HfSSe in P3m1, -4.5% uniaxial strain along [0001]
functional: PBE+D3(BJ)
lowest zone-centre optic mode frequency (negative when imaginary): 115.0 cm⁻¹

Al3As2Sb in Cm
functional: SevenNet-0 (machine-learned potential)
bulk modulus K: 60 GPa

matlockite (PbFCl) in No. 129
functional: r2SCAN
remark: without LO-TO splitting
top zone-centre optical mode: 293 cm⁻¹

cubic MgLi in No. 221, with the lattice vectors of MgAg
functional: PBEsol
average nearest-neighbor distance: 2.843 Å
Li-site bond length averaged over the 8 nearest neighbours: 2.843 Å

rhombohedral KCrSe₂ in No. 166, +1.5% equibiaxial strain in (0001)
functional: MACE-MPA-0 (machine-learned potential)
atomic volume: 24.3 Å^3/atom

Pb3Zr2TiO9 in Cm, +2.25% uniaxial strain along [001]
functional: PBE
atomic volume: 14.4 Å^3/atom

orthorhombic Hf₂NbTi₅Si₈ in No. 25, +1.2% equibiaxial strain in (010)
functional: PBEsol
near-Fermi-level density of states (DOS, window half-width ≈ 0.4 eV): 0.574 states/eV per atom
energy relative to the unstrained structure: 2.054 meV/atom
mean in-plane stress σ_∥ (positive = tensile): 1.853 GPa

trigonal ordered W₀.₅Mo₀.₅N in No. 156
functional: LDA
remark: doubtful: it includes the strain energy of another functional's geometry
formation enthalpy: -0.65 eV atom⁻¹

trigonal ordered Cd₀.₇₅Zn₀.₂₅Te in No. 156
functional: rev-vdW-DF2
harmonic average of the effective mass of holes over crystal directions: 0.125 m0
modulus of rigidity (Hill average): 13.84 GPa
E_VRH: 37.11 GPa
elastic constant C11: 57.58 GPa
elastic constant C12: 31.17 GPa

IrAg2CuAl2 in P-4m2, at 16 GPa
functional: PBEsol
atomic volume: 15.7 Å^3/atom

1T-NbSe₂
functional: PBE+D3(BJ)
near-Fermi-level density of states (DOS, window half-width ≈ 0.2 eV): 0.551 states/eV per atom
Fermi-surface average of v_F: 5.093 10⁵ m/s

orthorhombic Ag₅CuGaSn in No. 25, at 5 GPa
functional: PBE
atomic volume: 16.8 Å^3/atom

hexagonal TaW₂N₃ in No. 187, -2% equibiaxial strain in (0001)
functional: PET-OMAD-S (machine-learned potential)
energy relative to the unstrained structure: 14.82 meV/atom
mean in-plane stress σ_∥ (positive = tensile): -12.09 GPa

NbSSe in R3m
functional: PBE+D3(BJ)
atomic volume: 19.7 Å^3/atom

infinite-layer SrFeO₂ in No. 123, ferromagnetically ordered
functional: PBE
unit-cell parameter a: 3.923 Å
c lattice constant: 3.525 Å
mass density: 5.370 g/cc
average nearest-neighbor distance: 2.130 Å
measured: SrFeO2 (P4/mmm): a = 3.991, c = 3.475 Å (diffraction)

trigonal Hf₂TiSe₆ in No. 164
functional: rev-vdW-DF2
remark: doubtful
near-Fermi-level density of states (DOS, window half-width ≈ 0.2 eV): 0.138 states/eV per atom